compound	space group	case	functional	result	expt.
GeSi3C3Sn	P3m1	(11-20) surface, 6.7 Å film	GGA-PBEsol	E_surf 1.21 J/m2	-
IrCoSi2	Pmc21	(010) surface, 6.2 Å film	SevenNet-l3i5 (machine-learned potential)	E_surf 2.27 J/m2	-
GaAs	P-3m1, #164	-	GGA-PBE	density of states within about 0.4 eV of the Fermi energy 0.476 states/eV per atom	-
ZrTiSe2Te2	Pm, #6	Cl-for-Se substitution (Cl_Se) (next to 2 Ti and 1 Zr), 1 in 8	PBE+D3(BJ)	a-axis lattice constant 6.270 Å; b 3.687 Å; c-axis lattice parameter 6.387 Å; average bond length at the dopant site (3 nearest neighbors) 2.611 Å; relative change in volume per atom 0.308 %	-
Zn5S3Se2	C2, #5	(100) slab, 17.3 Å film	HSEsol	ionization potential 6.36 eV	-
GePbCSn	P3m1, #156	(11-20) slab, 8.1 Å film	PET-OMAD-S (machine-learned potential)	E_surf 0.56 J/m2	-
VZn3	Pm-3m, #221	-	GGA-PBEsol	a-axis lattice constant 3.766 Å	a = 3.848 Å (diffraction)
SrH2	Fm-3m, #225	(111) slab, 6.8 Å film	HSE06@PBE	computed minimum vertical band gap 4.035 eV	-